Calculated properties

1. AlAg in P4/mmm: EAM (force field) volume 16.7 Å³ per atom; vs expt.: AlAg (R-3m): volume 17.18 Å³/atom (diffraction)
2. La3Ni2Au2 in C2/m: HSE06 volume 24.1 Å³ per atom
3. stannite-type ZnCu₂GeTe₄: MN15 volume 27.3 Å³ per atom
4. GaFeMn₂ in P4/mmm: MACE-MPA-0 (machine-learned potential) volume 12.8 Å³ per atom
5. TiSnS2Se2 in Pm: HSE06+D3(BJ) volume 21.6 Å³ per atom
6. ordered Cd₀.₅Hg₀.₅S₀.₂₅Se₀.₂₅Te₀.₅ in Amm2: Stillinger-Weber (force field) volume 29.9 Å³ per atom
7. NaLuTe2 in R-3m: AM05 volume 30.0 Å³ per atom
8. FrNaHgS2 in I-4m2: PET-MAD-S 1.6+D3(BJ) (machine-learned potential) volume 28.8 Å³ per atom
9. GaCdAuTe₃ in Cm: MACE-MPA-0 (machine-learned potential) volume 33.1 Å³ per atom
10. SnInS₃ in P3̄1m: optPBE-vdW volume 25.9 Å³ per atom
11. VTaZn₃O₈ in Cmc2₁: PBEsol volume 11.6 Å³ per atom
12. VSrF₆ in R3̄m, biaxial ε∥ = +2%, (112̄0) plane: SevenNet-l3i5+D3(BJ) (machine-learned potential) volume 13.3 Å³ per atom
13. LiGeP in P3m1: SCAN volume 19.1 Å³ per atom
14. CuGa3Sb2Te2 in P-4m2: r²SCAN volume 28.1 Å³ per atom
15. Ge5Sn3 in R3m: optB88-vdW volume 28.8 Å³ per atom
16. CdAgPdBa in R3m: HISS+SOC volume 27.6 Å³ per atom